Simulation summary

Crystal; Space group; Case; Functional; Remark; Result; experiment
BeCd₂Te₃; Imm2; -; r²SCAN; -; computed E_gap 1.71 eV; -
Ba₂H₇Mn; Imm2; -; r²SCAN; -; V/N 13.2 Å³ per atom; -
Th3N3Te2; I4/mmm; (001) surface; r2SCAN+rVV10; -; γ_surf 0.77 J/m²; -
NdNi2As2; I4/mmm; -; r²SCAN; 4f levels left out; computed E_gap 0.00 eV; -
Si(C(C(F)(F)F)(C(F)(F)F)C(F)(F)F)Cl3, 300 °C; -; -; our DFT code (PBE-D3); -; "saddle-point energy on oxide 0.95 eV; reaction energy on oxide -0.46 eV; log10(coated area/total area) for the slower surface -3.36"; -
BN: monolayer hexagonal BN with 2 B removed, structure d5344b; -; -; our DFT code (PBEsol); -; E − E_start 2.32 eV; -
NdThP3Se; P21/m; -; GGA-PBEsol; 4f moments left out; magnetic moment per atom 0.00 μB/atom; -
pyrochlore lutetium stannate; -; -; r2SCAN (on a learned potential's structures, which DFT didn't relax again where its forces were small, with any size correction from that potential's own relaxations); -; Cu interstitial migration barrier 1.65 eV; -
AgNbS₆Ti₂ (21̄1̄6); R3̄; -; r2SCAN+rVV10; -; work function 5.15 eV; -
α-scandium; -; NM calculation; GGA-PBE; -; V/N 24.6 Å³ per atom; Sc (P63/mmc): volume 25.00 Å³/atom (diffraction)
vacancy (CN = 4 site) neighboring Ti and Sc (Y₂O₃ host, Δμ(O) = −2 eV); -; -; VASP (PBEsol, Makov-Payne); -; "thermal trap depth (1st electron) 1.77 eV; relaxation energy for the first trapped electron 0.898 eV; correlation energy (U) 0.477 eV; BE 0.753 eV"; -
10^18.5 cm⁻³ Be-doped Cu₂O from growth at 900 °C and anion share 1; -; -; VASP (PBEsol with hybrid band edges); -; log10 of the compensating charge density in e/cm³ 19.35; -
B₄BaRu₄Th (101); F222; -; r²SCAN; -; work function 3.23 eV; -
LiPd₄Sr; Cmmm; H interstitial; DFT-LDA; -; "binding energy E_b of one inserted H atom 0.60 eV; effective volume of one added hydrogen atom 2.8 Å³; change in total magnetic moment of the cell on adding one H atom 0.00 μB"; -
10^18.3 cm⁻³ Li-doped ZnO from growth at 700 °C and anion share 1; -; -; VASP (PBEsol); an upper limit; log10 of the compensating charge density in e/cm³ 12; -
Ca₃H₂La₈N₉ (010); C2/m; -; r2SCAN+rVV10; -; work function 2.20 eV; -
BeLi₄O₄Zn; I4̄2m; -; r²SCAN; -; "theoretical density 3.30 g/cc; energy relative to the most stable decomposition products 200 meV per atom; cohesive energy 4.22 eV/atom"; -
BiO₃Y; R3̄; -; HSE; -; computed smallest valence-to-conduction band separation at the same k-point 4.00 eV; BiO3Y (defective fluorite-type cubic, Fm-3m): smallest direct gap 3.6 eV (film, spectroscopic ellipsometry and optical transmission)
10 um, 2E16/cm3 doped 3C-C drift region; -; -; Quantum ESPRESSO (PBE); -; "reverse bias at breakdown 811 V; critical electric field strength E_cr 3.18 MV/cm; electron drift velocity v_d at breakdown 1.66 10⁷ cm/s"; -
InP doped to 10^17.6 cm⁻³ with magnesium, grown at 720 °C in 10^−1 bar of hydrogen with the anion chemical potential a fraction 1 of the way from the anion-poor to the anion-rich limit, and subsequently annealed at 550 °C; -; -; VASP (PBEsol with hybrid band edges); -; "log10 of the free hole concentration p in cm⁻³ 17.39; acceptor binding energy 0.0331 eV; log10 of the compensating charge density in e/cm³ 16.93; supersaturation Δμ 0.242 eV"; -
C₃OTh₄; Pm3̄m; -; GGA-PBE; -; magnetic moment per atom 0.00 μB/atom; -
F–Si–Si–H dimers at +2% strain; -; -; VASP (PBE, half hole); -; "2p core-level shift (CLS) of the left silicon atom 1.02 eV; right-atom Si 2p core level shift 0.12 eV"; -
Cs₂S₃Ti; Cmcm; P substitutional on S; r2SCAN+rVV10, against HSE06's band edges; -; "donor ionization energy ΔE_D from the conduction band edge 0.85 eV; dopant acceptor level above the valence band maximum 1.37 eV; deepest defect level measured from the nearest band edge 0.85 eV"; -
MoO₆Tl₂; Fmm2; -; a learned potential, on a structure that the potential relaxed and DFT didn't; -; "mean atomic volume of the structure optimised with a machine-learned potential and not with DFT 15.42 Å³ per atom; formation energy from a machine-learning potential on its own relaxed structure without DFT relaxation -1.207 eV/atom; ΔE_MLIP vs. competing phases (MLIP-relaxed, not DFT-relaxed) 120 meV per atom"; -